Simulation summary

compound, space group, system, functional, result, lab value
ScCu4In3O8, C2/m, +1.6% biaxial strain in the (001) plane, GGA-PBE, atomic volume 14.1 Å³/atom, -
elemental antimony, "P6/mmm, no. 191", 1 GPa, GGA-PBE, incompressibility 61 GPa, "Sb (trigonal, R-3m) at ambient pressure: bulk modulus = 40.4 GPa (single crystal, 295 K, Reuss value from single-crystal elastic constants)"
AlHf2VO8, I-4, +1.2% biaxial strain in the (001) plane, GGA-PBE, total energy per atom referenced to zero strain 4.160 meV per atom; mean in-plane stress σ∥ (positive = tensile) 5.210 GPa, -
CoNiSi2, "P4/mmm, no. 123", biaxially strained by -3.6% in the (100) plane, GGA-PBE, atomic volume 10.9 Å³/atom, -
2H-stannic sulfide, "P-3m1, no. 164", -, PET-OMat-S+D3(BJ) (machine-learned potential), frequency of the lowest Γ-point optical mode (negative values denote imaginary frequencies) 199.8 1/cm, -
Co2NiCu, "P-6m2, no. 187", -, LDA, magnetization M 1.01 μ_B/atom, -
α-trisilicon tetranitride, -, biaxially strained by -1% in the (11-20) plane, GFN1-xTB (tight binding), atomic volume 11.3 Å³/atom, unstrained Si3N4 (P31c): volume = 10.49 Å³/atom (diffraction)
Na5Ni9As7, "P-6, no. 174", -, GGA-PBE, ΔEf -0.29 eV per atom, -